Simulation summary

Task: estimate the r²SCANh result for tetragonal Mg₄Hg₃SnSi₈P₁₆ (space group I4̄).
Answer: atomic volume 21.1 Å³ per atom

When LiB3O5 (Pna21) is measured, the volume is 9.11 Å³/atom (198 K, diffraction).
Q: What does r2SCAN meta-GGA give for LBO (LBO)?
A: The atomic volume is 8.9 Å³ per atom.